Simulation summary

DFT-r2SCAN predicts that Rb2Li2ThO4 (C2/m) (+2.25% biaxial strain in the (010) plane, other dimensions held) has a calculated band gap of 3.94 eV.
DFT (LDA) predicts that Pt<sub>2</sub>Se<sub>3</sub>Te (P3m1, #156) (at a pressure of 2 GPa) has a calculated band gap of 0.00 eV.
r2SCAN+D3(BJ)+SOC predicts that PtRhB<sub>2</sub> (I-4m2, #119) has a calculated band gap of 0.00 eV.
DFT-r2SCAN predicts that CaPdSb<sub>2</sub>O<sub>6</sub> (R3, #146) (in the CaPdBi<sub>2</sub>O<sub>6</sub> lattice) has a calculated band gap of 1.28 eV.
DFT-HSE06 predicts that chalcopyrite copper aluminum selenide (I-42d, #122) has a calculated band gap of 2.28 eV. Experiment gives it a band gap of 2.7 eV.
CAM-B3LYP predicts that stannite CZGeSe (shear strain of +5.4% between the [001] and [100] directions) has a calculated band gap of 3.32 eV. In the lab, unstrained Cu2ZnGeSe4 (I-4) shows a band gap of 1.38 eV (powder, diffuse reflectance).
DFT-PBEsol gives CaScAg<sub>2</sub>Pb<sub>2</sub> (P-3m1, #164) a calculated band gap of 0.00 eV.
HISS gives MgRh<sub>3</sub>B (Amm2, #38) a calculated band gap of 0.00 eV.
HISS predicts that HfWGa (Imma, #74) has a calculated band gap of 0.00 eV.
DFT-HSE06 gives Au2HgSiS2Se2 (Fmm2) (on the lattice of Ag2HgSiS2Se2) a calculated band gap of 0.45 eV.
DFT (LDA) predicts that NaCl-type barium monotelluride has a calculated band gap of 1.31 eV.
DFT-HSE06 gives 2H delafossite silver aluminium oxide (shear strain of +2.25% between the [11-20] and [0001] directions) a calculated band gap of 2.88 eV. Experiment gives unstrained AgAlO2 (β, cristobalite type) a band gap of 2.95 eV.
r2SCAN0 gives Sr<sub>2</sub>TeBr<sub>2</sub> (C2/m, #12) a calculated band gap of 4.57 eV.
DFT-HSE06 gives TaGaSeCl4 (C2) a calculated band gap of 2.51 eV.
PBEsol+DMFT predicts that Ta<sub>3</sub>Mo (Cmcm, #63) has a calculated band gap of 0.00 eV.
DFT-HSE06 predicts that Pd<sub>3</sub>MgO<sub>6</sub> (Cmmm, #65) has a calculated band gap of 1.34 eV.